DFT results

Within PBEsol, TiCo [Pm-3m] (remark: not the ground state) is found to have a net magnetization of 0.37 μB/atom. Within r²SCAN, Ga$_7$As$_4$Sb$_3$ [R3, rhombohedral] (on the lattice of In7As4Sb3) is found to have an average nearest-neighbour interatomic distance of 2.674 Å and an avg. NN distance at the Ga site (4 neighbors) of 2.730 Å. Within r²SCAN, Si$_5$Ge$_3$C$_2$ [Cm, monoclinic] is found to have a unit cell dimension a of 12.01 Å, a b lattice parameter of 3.571 Å, a unit-cell parameter c of 8.855 Å, a calculated density of 3.853 g/cm^3, an average nearest-neighbour interatomic distance of 2.039 Å and a lattice angle β of the conventional cell of 119.8 deg. Within r²SCAN, MnFeZrGe2 [I-4m2] (+3% biaxial strain in the (110) plane) is found to have a net magnetization of 1.06 μB/atom. Within r²SCAN, TaVO4 [Pmn21] (on the lattice of TaNbO4) is found to have a DOS within ~0.4 eV of E$_F$ of 0.274 states/eV per atom, an electron spin polarization in an energy window around E$_F$ of 74.57 % and a maximum spin magnetic moment on a single atom of 1.929 μ_B. Within r²SCAN, Sc$_3$Zr$_2$Co$_2$ [C2/m, monoclinic] (at 4 GPa) is found to have a unit cell dimension a of 10.89 Å, a b lattice parameter of 3.216 Å, a unit-cell parameter c of 8.202 Å, a calculated density of 5.524 g/cm^3, an average nearest-neighbour interatomic distance of 2.531 Å and a minimum first-shell coordination distance d$_{min}$ of Co of 2.474 Å. L10 FePt [P4/mmm, tetragonal] (at 2 GPa) was studied in r²SCAN, where its net magnetization equals 1.80 μB/atom. When FePt (P4/mmm) at ambient pressure is measured, the net moment is 1.7 μB/atom. Ca2YSbO6 [Fm-3m] was studied in DD-RSH-CAM, where its photon energy at which the absorption coefficient reaches 10 μm⁻¹ equals 7.554 eV, its reflectance (589 nm) equals 8.070 %, its n(589 nm) equals 1.794, its imaginary part of the refractive index at 589 nm equals 0.000, its n(193 nm) equals 2.111 and its imaginary part of the refractive index at 193 nm equals 0.000.